First-principles data

1. Ta2O5 in Cmmm, at 6 GPa: GGA-PBEsol cell volume per atom 13.5 Å³/atom; vs experiment: Ta2O5 (Pmmm) at ambient pressure: volume = 12.73 Å³/atom (diffraction)
2. Sc2NiAs in #38: r2SCAN+rVV10 cell volume per atom 17.5 Å³/atom
3. Mg2CdZnO4 in #166, +3% uniaxial strain along [0001]: MACE-MPA-0 (machine-learned potential) cell volume per atom 10.9 Å³/atom
4. CdPbSe2 in #123: rMS-RPBEl cell volume per atom 26.7 Å³/atom
5. LiHTe in #40: r2SCAN+D4 cell volume per atom 23.0 Å³/atom
6. CrSnO4 in #65: GGA-PBEsol cell volume per atom 10.8 Å³/atom
7. Ca2NiPt3 in R-3m: AM05 cell volume per atom 17.3 Å³/atom
8. Mg3IrNi2In3 in #189: MACE-MPA-0 (machine-learned potential) cell volume per atom 17.6 Å³/atom
9. NiCo2In3 in P4/mmm: AM05 cell volume per atom 14.8 Å³/atom
10. S (sulfur) in #154, +1.5% uniaxial strain along [0001]: LDA (remark: doubtful: it relaxed to a cell whose proportions differ from the given one's by over 8%) cell volume per atom 21.5 Å³/atom; vs experiment: unstrained S (Fddd): volume = 25.76 Å³/atom (298 K, diffraction)
11. SrCu2Te2 in #139, +1.2% uniaxial strain along [100]: HSE12s+SOC cell volume per atom 25.2 Å³/atom
12. hcp gold: PET-OMAD-S (machine-learned potential) cell volume per atom 17.0 Å³/atom; vs experiment: volume = 17.77 Å³/atom (diffraction)
13. CaMgTe2 in #166, -1.2% biaxial strain in the (0001) plane: r²SCAN cell volume per atom 28.9 Å³/atom
14. In4HgSeTe2 in #10, at 2 GPa: PET-MAD-S 1.6 (machine-learned potential) cell volume per atom 26.9 Å³/atom
15. Ag3Sb in #59: r2SCAN+SOC cell volume per atom 19.5 Å³/atom; vs experiment: volume = 19.03 Å³/atom (diffraction)
16. TiPdNiSn in #216: OFR2 cell volume per atom 15.1 Å³/atom
17. Cs2TiBr6 in Fm-3m: GGA-PBEsol cell volume per atom 33.3 Å³/atom
18. ZnSb2Se in #160: PET-MAD-S 1.6+D3(BJ) (machine-learned potential) cell volume per atom 28.3 Å³/atom
19. WCo2Ga in #123: r²SCAN cell volume per atom 12.1 Å³/atom
20. Cs2Rb2BeAsP in #160, +0.75% biaxial strain in the (0001) plane: r2SCAN+D3(BJ)-ATM cell volume per atom 39.5 Å³/atom
21. BaCo2Ge2 in #139: HSEsol cell volume per atom 18.7 Å³/atom
22. K2ZnSe2 in #72: HSE cell volume per atom 29.9 Å³/atom
23. Nb6IrNi in #200: rev-vdW-DF2 cell volume per atom 16.8 Å³/atom
24. Sr3PbS in #221: GGA-PBEsol cell volume per atom 35.3 Å³/atom